Computed values

Crystal	Symmetry	Case	Functional	Remark	Result	experiment
Re2 S3 Se1	P3m1, no. 156	-	PW91	-	average DOS within approximately ±0.2 eV of the Fermi level 0.768 states/eV per atom	-
InGa2AlSe6	R3	+1.6% biaxial strain in the (0001) plane, other dimensions held	PBEsol	doubtful	average DOS within approximately ±0.2 eV of the Fermi level 0.017 states/eV per atom	-
PdNiZn2	P4/mmm	+0.8% uniaxial strain along [110]	PBEsol	-	average DOS within approximately ±0.2 eV of the Fermi level 0.404 states/eV per atom; ⟨v$_F$⟩ 5.900 10⁵ m/s	-
1T-TiTe$_2$	-	in the HfTe$_2$ lattice	PBE+D3(BJ)	-	average DOS within approximately ±0.2 eV of the Fermi level 0.487 states/eV per atom; ⟨v$_F$⟩ 3.564 10⁵ m/s; orientationally averaged unscreened plasma frequency 2.623 eV; in-plane Drude plasma frequency 2.834 eV; intraband plasma energy for polarisation parallel to the c axis 2.138 eV; mean ρ$_0$ × λ over crystal directions 30.65 10⁻¹⁶ Ω m²	-
cobalt lead carbide (Co$_3$PbC)	Pm-3m, no. 221	-	PBE	-	average DOS within approximately ±0.2 eV of the Fermi level 0.772 states/eV per atom; spin polarization near the Fermi level -22.24 %; Voigt–Reuss–Hill shear modulus 75.21 GPa; Young's modulus E in the Hill approximation 198.2 GPa; elastic constant C$_{11}$ 301.6 GPa; elastic constant C$_{12}$ 121.0 GPa	-
tantalum rhenium selenide (TaReSe$_4$)	P-6m2, no. 187	0.5 GPa	PBE+D3(BJ)	-	average DOS within approximately ±0.2 eV of the Fermi level 0.779 states/eV per atom	-
Nb2VN3	Immm	-	PBE	-	average DOS within approximately ±0.2 eV of the Fermi level 0.573 states/eV per atom; spin polarization near the Fermi level 22.86 %; maximum atom-resolved spin moment 0.896 μB	-
Fe$_2$Co$_3$Au$_3$ intermetallic	Pmmm, no. 47	-	PBE	-	average DOS within approximately ±0.2 eV of the Fermi level 0.842 states/eV per atom; spin polarization near the Fermi level -65.34 %; maximum atom-resolved spin moment 2.977 μB	-
BaSrCrBiO6	F-43m	-	PBE	-	average DOS within approximately ±0.2 eV of the Fermi level 0.551 states/eV per atom; spin polarization near the Fermi level 95.29 %; maximum atom-resolved spin moment 0.955 μB	-
lanthanum indium lead silicide (La$_2$InPbSi$_2$)	Imm2, no. 44	-	rSCAN	-	average DOS within approximately ±0.2 eV of the Fermi level 0.436 states/eV per atom	-
C1 Ge1 Si1 Sn1	R3m, no. 160	-	rev-vdW-DF2	-	average DOS within approximately ±0.2 eV of the Fermi level 0.209 states/eV per atom	-
cubic BaPbO3	Pm-3m	-	PW91	doubtful	average DOS within approximately ±0.2 eV of the Fermi level 0.117 states/eV per atom	-
platinum nickel silicide (Pt$_5$NiSi$_3$)	Amm2, no. 38	-	LDA	-	average DOS within approximately ±0.2 eV of the Fermi level 0.216 states/eV per atom	-
PdZnAl$_4$ intermetallic	I422, no. 97	+2.4% biaxial strain parallel to (100)	AM05	-	average DOS within approximately ±0.2 eV of the Fermi level 0.357 states/eV per atom	-
breithauptite (NiSb)	P63/mmc	+2% biaxial strain in the (0001) plane	PBE	-	average DOS within approximately ±0.2 eV of the Fermi level 0.611 states/eV per atom; ⟨v$_F$⟩ 5.505 10⁵ m/s; E$_{strain}$ 8.698 meV/atom; average in-plane stress (tensile positive) 3.558 GPa	-
palladium nickel cadmium nitride (Pd$_3$Ni$_3$Cd$_2$N$_2$)	P4mm, no. 99	-	PBE	-	average DOS within approximately ±0.2 eV of the Fermi level 0.616 states/eV per atom	-
1T'-TaTe2	C2/m	-1.5% uniaxial strain along [100]	PBE	-	average DOS within approximately ±0.2 eV of the Fermi level 0.351 states/eV per atom	-
palladium niobium telluride (PdNb$_2$Te$_6$)	-	two-dimensional (2D) nanosheet	LDA	-	average DOS within approximately ±0.2 eV of the Fermi level 0.302 states/eV per atom	-
rammelsbergite (NiAs$_2$)	Pnnm, no. 58	-0.8% biaxial strain parallel to (001)	r2SCAN+rVV10	-	average DOS within approximately ±0.2 eV of the Fermi level 0.347 states/eV per atom	-
yttrium antimonide (YSb)	P6$_3$/mmc, no. 194	-	PBEsol	-	average DOS within approximately ±0.2 eV of the Fermi level 0.207 states/eV per atom; ⟨v$_F$⟩ 5.218 10⁵ m/s; Voigt–Reuss–Hill shear modulus 36.72 GPa; Young's modulus E in the Hill approximation 92.38 GPa; energy relative to the rock-salt phase 82.18 meV/atom; Poisson's ratio (Voigt–Reuss–Hill average) 0.258	-
Ge1 Hf1 Si1 Ti1	Pmmm, no. 47	in the TiNbSiGe lattice	PBEsol	-	average DOS within approximately ±0.2 eV of the Fermi level 0.544 states/eV per atom	-
tungsten phosphide (WP)	P-6m2, no. 187	-	r2SCAN	-	average DOS within approximately ±0.2 eV of the Fermi level 0.363 states/eV per atom; ⟨v$_F$⟩ 7.037 10⁵ m/s; Voigt–Reuss–Hill shear modulus 156.9 GPa; Young's modulus E in the Hill approximation 390.3 GPa; elastic constant C$_{11}$ 400.8 GPa; elastic constant C$_{12}$ 136.7 GPa	-
WMoN2	P3m1	-	PBE	-	average DOS within approximately ±0.2 eV of the Fermi level 0.678 states/eV per atom; Voigt–Reuss–Hill shear modulus 74.20 GPa; Young's modulus E in the Hill approximation 204.5 GPa; elastic constant C$_{11}$ 347.2 GPa; elastic constant C$_{12}$ 191.0 GPa; elastic constant C$_{13}$ 233.4 GPa	-
WC-type NbN	-	9 GPa	AM05	-	average DOS within approximately ±0.2 eV of the Fermi level 0.119 states/eV per atom; orientationally averaged unscreened plasma frequency 1.765 eV; mean ρ$_0$ × λ over crystal directions 53.05 10⁻¹⁶ Ω m²; resistivity–mean free path product in the basal plane 48.36 10⁻¹⁶ Ω m²; ρ$_{0λ}$ along c 65.84 10⁻¹⁶ Ω m²	NbN (Fm-3m): plasma energy 8.89 eV (film, Drude-Lorentz fit to a published dielectric function)
Co2Ni	P-3m1	-	r2SCAN	-	average DOS within approximately ±0.2 eV of the Fermi level 0.875 states/eV per atom; ⟨v$_F$⟩ 3.556 10⁵ m/s; spin polarization near the Fermi level -70.02 %; maximum atom-resolved spin moment 1.851 μB	-
rock salt ZrC	Fm-3m, no. 225	+1.6% biaxial strain parallel to (110)	PBE	-	average DOS within approximately ±0.2 eV of the Fermi level 0.155 states/eV per atom; ⟨v$_F$⟩ 5.432 10⁵ m/s	-
LaRu2Cd2B	P4/mmm	-	LDA	-	average DOS within approximately ±0.2 eV of the Fermi level 0.640 states/eV per atom	-
Ru	-	-	PBEsol	-	average DOS within approximately ±0.2 eV of the Fermi level 0.773 states/eV per atom; ⟨v$_F$⟩ 7.072 10⁵ m/s; Voigt–Reuss–Hill shear modulus 216.8 GPa; Young's modulus E in the Hill approximation 539.3 GPa; elastic constant C$_{11}$ 633.0 GPa; elastic constant C$_{12}$ 207.3 GPa	shear modulus 173 GPa (hcp, 298 K, annealed), Young's modulus 413.7 GPa (annealed), C11 562.6 GPa (hcp), C12 187.4 GPa (hexagonal, single crystal, 293 K, ultrasonic)
ThCr2Si2-type BaFe$_2$As$_2$	-	+1% biaxial strain parallel to (001)	MS2	-	average DOS within approximately ±0.2 eV of the Fermi level 0.613 states/eV per atom; E$_{strain}$ 1.132 meV/atom; average in-plane stress (tensile positive) 1.054 GPa	-
LaCd2Ge2	P-3m1	-	RPBE	-	average DOS within approximately ±0.2 eV of the Fermi level 0.468 states/eV per atom	-
Eu$_2$HgCd intermetallic	Fm-3m, no. 225	-	PBEsol	doubtful	average DOS within approximately ±0.2 eV of the Fermi level 1.103 states/eV per atom; spin polarization near the Fermi level 50.80 %	-
manganese copper cobalt germanide (Mn$_2$CuCoGe$_2$)	P-6m2, no. 187	-	PBEsol	-	average DOS within approximately ±0.2 eV of the Fermi level 0.724 states/eV per atom; spin polarization near the Fermi level -14.27 %; maximum atom-resolved spin moment 2.816 μB	-